DFT results

triclinic SnTiS2Se2 in #2 by r2SCAN+D3(BJ) -> V/N 23.1 Å³/atom
tetragonal Mn2Ga5 in #127, +2.4% equibiaxial strain in (110) by GGA-PBEsol -> V/N 14.7 Å³/atom; vs experiment: unstrained Mn2Ga5 (P4/mbm): volume 15.19 Å³/atom (293 K, diffraction)
Cu2C2N2TeSe in P3m1 by r²SCAN -> V/N 21.6 Å³/atom
FeTl12 in Im-3 by r²SCAN -> V/N 28.6 Å³/atom
orthorhombic silver aluminium diselenide in #72 by MACE-MPA-0 (machine-learned potential) (remark: doubtful: it relaxed to a cell whose proportions differ from the given one's by over 8%) -> V/N 27.2 Å³/atom; vs experiment: AgAlSe2 (I-42d): volume 23.83 Å³/atom (diffraction)
La2Pd2Ag in Cmmm by GGA-PBEsol -> V/N 23.5 Å³/atom
trigonal Cd6S2SeTe3 in #156, +1% uniaxial deformation along [0001] by HSE -> V/N 31.0 Å³/atom
tetragonal NbIrGa5 in #123, 15 GPa by PET-OMat-S (machine-learned potential) -> V/N 15.3 Å³/atom
hexagonal TiMo2Ru3 in #187 by SevenNet-0 (machine-learned potential) -> V/N 15.0 Å³/atom
orthorhombic Rh5Sn3 in #65, -2.4% equibiaxial strain in (001) by PET-MAD-S 1.6 (machine-learned potential) -> V/N 15.6 Å³/atom
Cu8Ga in I4/mmm by GGA-PBEsol -> V/N 11.8 Å³/atom
monoclinic Al2B4PAs5 in #8 by SevenNet-l3i5 (machine-learned potential) -> V/N 16.2 Å³/atom
KHCl2 in R-3m by rev-vdW-DF2 -> V/N 30.2 Å³/atom
trigonal Ru7Rh2Ni in #156, -1.5% equibiaxial strain in (0001) by MACE-MPA-0 (machine-learned potential) -> V/N 13.4 Å³/atom
AlGaTe2 in P4/nmm by r²SCAN -> V/N 25.1 Å³/atom
hexagonal Nb3Ir3Ge2Si in #189 by GGA-PBEsol -> V/N 15.1 Å³/atom